DFT results

HSE06 predicts that ScSbSTe2 (space group Cm) has a calculated energy band gap of 0.00 eV. GGA-PBEsol predicts that In2Al6As6BiSb (space group Cm, No. 8) (+4.5% shear deformation between [100] and [010]) has a strain energy per atom of 4.013 meV/atom and a τ of 1.103 GPa. HSE06 gives Sn4PtS10 (space group P-3m1, No. 164) a calculated minimum direct band gap of 2.205 eV. SevenNet-0 (machine-learned potential) predicts that Co4Ir2V3Ta (space group Pmn2_1, No. 31) has a volume per atom of 12.9 Å^3/atom. r²SCAN predicts that Al5TaTi6 (space group P2/m, No. 10) has an avg. NN distance at the Ta site (12 neighbors) of 2.856 Å. RPA@r2SCAN predicts that ordered In0.5Ga0.5BN2 (space group P3m1, No. 156) has a formation energy from the elements of -0.18 eV per atom. r²SCAN gives Cu4Ti3 (space group I4/mmm, No. 139) (under biaxial strain of -2.4% in the (001) plane) a perpendicular strain ε_⊥ along the (001) normal of 2.807 %. r2SCAN+D3(BJ) predicts that C10H10Cl2CdN6O2 (space group P-1, No. 2) (under biaxial strain of -1.2% in the (001) plane) (remark: doubtful) has a CBM effective mass of 4.78 m₀. GGA-PBEsol predicts that CaF2-type platinum dialuminide (+1% [111] uniaxial strain) has a volume per atom of 17.1 Å^3/atom. In experiments on unstrained PtAl2 (Fm-3m), the volume is 17.20 Å³/atom (diffraction). LDA gives GaAuTe2 (space group I-42d, No. 122) a formation energy from the elements of -0.04 eV per atom. PET-OMAD-S (machine-learned potential) predicts that ScBiS3 (space group R3c) (remark: without LO-TO splitting) has a top zone-centre optical mode of 331 cm^-1. MACE-MPA-0 (machine-learned potential) predicts that InBiCu2Se4 (space group I-42m, No. 121) has a volume per atom of 27.1 Å^3/atom. HSE06+D3(BJ) predicts that oxygen (space group C2/m, No. 12) (pressurized to 1.5 GPa) (remark: doubtful) has a harmonic average of the effective mass of holes over crystal directions of 1.479 m₀. PET-OMat-S (machine-learned potential) predicts that SrAuP (space group P63/mmc) has a Voigt–Reuss–Hill shear modulus of 33.73 GPa, a Young's modulus E in the Hill approximation of 86.22 GPa, an elastic tensor component C11 of 137.3 GPa, an elastic tensor component C12 of 56.18 GPa, an elastic tensor component C13 of 36.48 GPa and an elastic tensor component C33 of 79.29 GPa. PET-OMat-S (machine-learned potential) gives AgLaSb (space group P6_3/mmc, No. 194) (remark: without LO-TO splitting) a top zone-centre optical mode of 142 cm^-1. SevenNet-0 (machine-learned potential) gives Ti2MgC (space group R-3m, No. 166) a Voigt–Reuss–Hill shear modulus of 36.83 GPa, a Young's modulus E in the Hill approximation of 96.19 GPa, an elastic tensor component C11 of 179.3 GPa, an elastic tensor component C12 of 60.89 GPa, an elastic tensor component C13 of 47.82 GPa and an elastic tensor component C33 of 103.1 GPa.